First-principles data

## Mg₃HgO₂F₄ (space group Ibca)
HSE06 results
V/N: 12.4 Å³ per atom

## LaYMgO₄ (space group I4mm)
HSEsol results
computed bandgap energy: 4.45 eV

## Mg₄TiNbRh₄ (space group Cmmm)
r²SCAN results
calculated density: 6.58 g/cc
formation energy with respect to competing phases: 23 meV per atom
cohesive energy: 4.55 eV/atom
density of states at the Fermi energy: 0.28 per eV per atom

## PtTi₅O₁₂ (space group Pnc2)
r²SCAN+U results
calculated density: 5.58 g/cc
formation energy with respect to competing phases: 12 meV per atom

## A-site-ordered perovskite CaCu₃Ti₄O₁₂
r²SCAN results
net spin moment: 0.00 μ_B/atom

## Zn₂GaPN₄ (space group Pm)
r²SCAN results
calculated density: 5.60 g/cc
formation energy with respect to competing phases: 16 meV per atom
cohesive energy: 4.13 eV/atom

## R-Nb₂O₅
r²SCAN results
formation energy from the elements: -2.89 eV/atom
expt.: Nb2O5 (phase not stated): formation enthalpy = -1905 kJ/mol (298 K)

## ZnMoTeO₆ (space group P2₁2₁2)
HSE06 results
formation energy from the elements: -1.52 eV/atom

## MnNi₃Al₄ (space group P4/mmm)
r²SCAN results
computed bandgap energy: 0.00 eV

## K2In(HF2)S2 (space group C2221)
an optimally tuned hybrid (PBE-based, with a spin-orbit correction) results
computed energy difference ΔEg between the smallest direct and fundamental band gaps using the optimally tuned (OT) hybrid: 0.08 eV

## Ta₃Re₂Au₂ (space group I4/mmm)
r²SCAN results
shear modulus μ: 110 GPa
Young's modulus (Y): 289 GPa

## CaMg₂N₂ (space group P-3m1)
HSE06 results
computed minimum direct band gap: 3.28 eV
expt.: band gap = 3.2 eV (trigonal P-3m1, powder, 300 K, diffuse reflectance)

## B2 TiCo (space group Pm-3m), (110) surface
r²SCAN results
surface energy: 2.30 J/m2

## Mg₄Co₇Ge (space group P-3m1)
r²SCAN results
formation energy from the elements: -0.04 eV/atom

## ordered Hg₀.₂Cd₀.₈Te (space group R3m)
HSE06+D3 results
computed bandgap energy: 1.13 eV
expt.: Hg0.2Cd0.8Te (alloy, F-43m): band gap = 1.05 eV (300 K, optical transmission)

## GaTi₁₄NbO₃₂ (space group I-4m2), non-spin-polarized
r²SCAN+U results
V/N: 11.6 Å³ per atom

## GeSiTe₃ (space group P-31m), (0001) surface plane
r²SCAN+rVV10 results
WF: 5.10 eV

## IrAsSe (space group R-3)
r²SCAN+rVV10 results
bulk elastic modulus: 175 GPa

## NaRh₂Au₂In₇ (space group Cmm2)
r²SCAN results
bulk elastic modulus: 74 GPa

## NiSiF₆ (space group R-3)
r²SCAN+U+rVV10 results
V/N: 10.4 Å³ per atom

## Cu₃VO₄ (space group C2/c)
r²SCAN results
remark: no self-trapped carrier was found
electron self-trapping energy: 0.00 eV

## La₂PdO₄ (space group I4₁/acd)
HSE06 results
net spin moment: 0.00 μ_B/atom

## Cs₂MgSnSe₂S₂ (space group P-42₁m)
r²SCAN+rVV10 results
net spin moment: 0.00 μ_B/atom

## NaZr₄O₄ (space group P2/m)
a learned potential, on a structure that the potential relaxed and DFT didn't results
MLIP-relaxed volume (no DFT relaxation): 16.41 Å³ per atom
formation energy from a machine-learning potential on its own relaxed structure without DFT relaxation: -2.356 eV/atom
ML-potential decomposition energy (negative if stable, structure relaxed by the potential and not by DFT): 242 meV per atom